Calculated properties

FeInTeO6 (P321) by r²SCAN+rVV10 -> magnetic moment 0.00 μB/atom
CuZn2AlS4 (Pmn21), Ni on Cu's site by r²SCAN, against HSE06's band edges -> donor energy level below the bottom of the conduction band 2.19 eV, acceptor transition level relative to the valence band maximum 2.55 eV, min(E_T − E_V, E_C − E_T) for the deepest defect level 1.02 eV, acceptor-related emission peak energy 1.98 eV, classical capture barrier 4.68 eV
TiFeRuSi (F-43m) by DFT-r2SCAN -> ΔE_f -0.71 eV per atom
strontium aluminum oxide (SrAl₂O₄) (Pnma, no. 62), (111) surface by DFT-r2SCAN -> surface energy γ 1.24 J/m^2
Hf₃TeSe (I4mm, no. 107) by r²SCAN+rVV10 -> V/N 22.6 Å3/atom
Zn₇Cd₄Mg₄GeSe₁₆ (P1, no. 1) by HSEsol -> bandgap calculated with spin–orbit coupling (SOC) 2.00 eV, density 4.92 g/cm3, energy above the convex hull of competing phases 63 meV per atom
AlZnAsSe (R3m, no. 160) by HSE06+D3 -> calculated energy gap 2.56 eV
strontium tin telluride (SrSnTe₂) (Fd-3m, no. 227) by HSEsol -> ΔE_f -1.06 eV per atom
NiMnFeSb₂P₆O₂₄ (P1, no. 1) by r²SCAN+U -> density 3.75 g/cm3
intermetallic ScTiPd₂ (Fm-3m, no. 225), (211) surface by DFT-r2SCAN -> surface energy γ 1.50 J/m^2
calcium lanthanum germanide (Ca₂La₃Ge₃) (P6₃/mcm, no. 193) by DFT-r2SCAN -> maximum local magnetic moment 0.07 Bohr magnetons, saturation magnetization 0.00 T, abs(P(E_F)) 0.00 %
corundum-type Ta₂Mg₄O₉ (P-3c1, no. 165) by r²SCANh -> V/N 10.7 Å3/atom [lab value: volume = 10.82 Å³/atom (diffraction)]
protactinium zirconium nitride (Pa₃ZrN₄) (Cmmm, no. 65) by DFT-r2SCAN -> calculated energy gap 0.00 eV
La₂OTe₂ (Pnma, no. 62) by DFT-r2SCAN -> density 6.05 g/cm3, energy above the convex hull of competing phases 65 meV per atom, crystal binding energy relative to isolated atoms 5.58 eV per atom
strontium aluminum vanadium oxide (Sr₂AlV₂O₉) (P2₁/m, no. 11) by r²SCAN+U -> maximum local magnetic moment 0.69 Bohr magnetons, saturation magnetization 0.00 T, energy gain of the FM state over the most stable alternative spin configuration -2 meV per magnetic atom
TaAu2 (I4/mmm), (001) surface by DFT-r2SCAN -> surface energy γ 1.13 J/m^2